Simulation summary

HfZr3Pt2 (space group P4mm)
functional: DFT-r2SCAN
density of states within about 0.2 eV of the Fermi level: 0.515 states/eV per atom

Ni3Sn-type Ni3In, under biaxial strain of +4.5% in the (11-20) plane, other dimensions fixed
functional: DFT-PBEsol
lowest optical phonon at the zone centre (negative if imaginary): 79.09 cm⁻¹

HfTaAu (space group P4/nmm)
functional: HSE12
volume: 19.0 Å³ per atom

tetragonal TaGe (space group #109)
functional: DFT (LDA)
volume: 17.1 Å³ per atom

tetragonal PdCo8 (space group #139)
functional: r²SCAN+rVV10
density of states within about 0.2 eV of the Fermi level: 0.727 states/eV per atom
spin polarisation near the Fermi level: -64.56 %
largest spin moment on one atom: 1.969 μB

Ag2TeBr6 (space group R-3), on the lattice of Ag2TeCl6
functional: HSE12
calculated smallest direct gap: 2.940 eV

Cd7S2Se2Te3 (space group R3m)
functional: DFT-HSE06
calculated smallest direct gap: 0.834 eV
hole mass (harmonic mean over directions): 0.320 m_e

Si-III, (001)-plane biaxial strain: -1.6%
functional: B1WC
volume: 17.4 Å³ per atom
experimental value: unstrained Si (Ia-3): volume = 18.26 Å³/atom (diffraction)

orthorhombic ordered Ta0.25Nb0.75Mo (space group #47), +0.8% [010] uniaxial strain
functional: r²SCAN+SOC
volume: 16.7 Å³ per atom

hexagonal Zr2N2Te (space group #194), under biaxial strain of +2% in the (0001) plane, other dimensions fixed
functional: DFT (LDA)
density of states within about 0.2 eV of the Fermi level: 0.121 states/eV per atom

tetragonal CoIr2NiSi2 (space group #82)
functional: DFT-PBEsol
energy of formation: -0.41 eV per atom

trigonal Ag3PO4 (space group #164), -0.5% [11-20] uniaxial strain
functional: r²SCAN+D4
energy relative to the unstrained cell: 0.078 meV/atom
uniaxial stress, positive in tension: -0.374 GPa

ramsdellite TiO2 (space group Pnma), +1.2% biaxial strain in the (100) plane
functional: DFT-PBEsol
energy relative to the unstrained cell: 2.305 meV/atom
mean in-plane stress, positive in tension: 2.676 GPa

BaCa3S4 (space group P4/mmm)
functional: DFT-PBEsol
lowest optical phonon at the zone centre (negative if imaginary): 59.67 cm⁻¹
mean electronic relative permittivity: 5.160
long-wavelength refractive index (mean over directions): 2.272

stannite Cu2CdSiTe4, -3% [100] uniaxial strain
functional: sX-LDA
volume: 27.4 Å³ per atom

RbMg4P2Bi (space group R-3m)
functional: r²SCAN+SOC
remark: doubtful: it includes the strain energy of another functional's geometry
energy of formation: -0.62 eV per atom